First-principles data

r2SCAN meta-GGA predicts that Ti2Ca2As2OCl2 (I4/mmm, No. 139) (+1.5% biaxial strain parallel to (001), zero out-of-plane strain) has a magnetic moment of 0.18 μB per atom. MGGAC predicts that CrVTi3N5 (R3m, No. 160) (+2% biaxial strain parallel to (0001), zero out-of-plane strain) has a magnetic moment of 0.35 μB per atom. rev-vdW-DF2 gives TiAl3-type Pt3V a magnetic moment of 0.13 μB per atom. Experimentally, Pt3V (I4/mmm) has a saturation moment per atom of 0.025 μB (4.2 K, high-field magnetization to 150 kOe). r2SCAN meta-GGA gives Al7Co2Mn2 (C2/m, No. 12) a magnetic moment of 0.60 μB per atom. DFT (PBEsol) gives VAg3NaTe4 (P-43m, No. 215) a magnetic moment of 0.11 μB per atom. WC gives Ca3Mn2CoRu3Sb6 (F222) (remark: doubtful) a magnetic moment of 0.33 μB per atom. r2SCAN meta-GGA gives MnGe4S5 (I4, No. 79) (collinear AFM, moments changing sign from one (110) plane to the next) a magnetic moment of 0.00 μB per atom. HSEsol gives PuS (Pm-3m) a magnetic moment of 2.95 μB per atom. DFT (PBEsol) gives Fe4CoGa5 (P4/mmm) (-1% biaxial strain in the (001) plane) a magnetic moment of 0.23 μB per atom. HSE06 hybrid DFT gives RuLiSi2O6 (R3, No. 146) a magnetic moment of 0.10 μB per atom. PBEsol+SOC predicts that GdOF (Cmme, No. 67) has a magnetic moment of 0.00 μB per atom. r2SCAN meta-GGA predicts that Co7Cr (P4/mmm, No. 123) has a magnetic moment of 1.86 μB per atom. r2SCAN+SOC gives CuAu6Fe2 (C2/m, No. 12) a magnetic moment of 0.75 μB per atom. HSE06 hybrid DFT gives Ni7Rh (Fm-3m, No. 225) a magnetic moment of 0.94 μB per atom. DFT (PBEsol) gives Ga5OsU (P4/mmm, No. 123) (biaxially strained by +1% in the (100) plane) a magnetic moment of 0.00 μB per atom. DFT (PBEsol) gives alpha-MoNiO4 (C2/m, No. 12) (biaxially strained by +1.6% in the (001) plane) a magnetic moment of 0.33 μB per atom. HSE06 hybrid DFT predicts that MnCaF6 (Fm-3m, No. 225) has a magnetic moment of 0.38 μB per atom. HSEsol gives alpha-MnSO4 (-3.6% biaxial strain parallel to (001), zero out-of-plane strain) a magnetic moment of 0.83 μB per atom. DFT (PBEsol) gives InRuO4 (P21/c, No. 14) a magnetic moment of 0.15 μB per atom. Hartree-Fock gives MnCaSb2 (P4/nmm, No. 129) (biaxially strained by -1.5% in the (001) plane) a magnetic moment of 0.00 μB per atom. r2SCAN meta-GGA gives CrTiWC3 (P-6m2, No. 187) (ordering with P-6m2 symmetry, 14% of pairs unlike) a magnetic moment of 0.11 μB per atom. OFR2 predicts that IrMnMoGe (F-43m, No. 216) (remark: doubtful) has a magnetic moment of 0.53 μB per atom. r2SCAN+SOC predicts that FeV (Imma, No. 74) (remark: doubtful) has a magnetic moment of 0.57 μB per atom. In the lab, FeV (Pm-3m) shows a net moment of 0.41 μB/atom (roughly). HSE06 hybrid DFT gives MnCr4AgSe8 (F-43m, No. 216) (biaxially strained by -2.4% in the (001) plane) a magnetic moment of 1.14 μB per atom.